First-principles data

crystal  space group  case  theory  result  observed
Hf₃S₅Se  R3  -  r2SCAN+D3(BJ)  formation energy -1.84 eV per atom  -
rhombohedral BiFeO3  R3c  neutral O vacancy, 30-atom cell  GGA-PBE  calculated largest spacing between adjacent energy levels near the Fermi level 0.317 eV; calculated energy separation between the highest filled and lowest empty states 0.317 eV  -
HfTi₂ (110) surface  C2/m  film thickness 5.7 Å  LDA  calculated E_gap 0.00 eV  -
Ga₄AlAs₅ (100) surface  Imm2  film thickness 8.1 Å  r²SCAN  avg. NN distance rNN 2.433 Å; distance between the top and bottom atomic planes of the slab 6.518 Å; shortest interatomic distance 2.419 Å  -
HgZnSSe  R3m  -  Stillinger-Weber (force field)  V/N 24.0 Å^3/atom  -
CoAl  -  film, in (110) orientation,, ca. 8 Å thick, outermost aluminum exchanged for platinum  GGA-PBEsol  work function Φ 5.01 eV  -
M-carbon (C)  -  -  PET-OMAD-S (machine-learned potential)  V/N 5.9 Å^3/atom  C (Fd-3m): volume 5.67 Å³/atom (323 K, diffraction)
Sc2TaNbO8  P2  -  GGA-PBEsol  formation energy -3.24 eV per atom  -
Ta₃NbP₄  C2  -  GGA-PBEsol  formation energy -1.05 eV per atom  -
WSSe  P-3m1  2D sheet, 2-layer slab  RPBE  ionization potential (IP) 5.53 eV  -
Ga₅P₄As (010) surface  Cm  film thickness 3.9 Å  rev-vdW-DF2  calculated E_gap 1.81 eV  bulk Ga5P4As (alloy, F-43m): band gap 2.2 eV (300 K)
delta-MoN  P6₃mc  neutral O at an interstitial site, supercell size: 32 atoms  GGA-PBE  density of electronic states g(E) within roughly 0.4 eV on either side of the Fermi level 0.425 states/eV per atom  -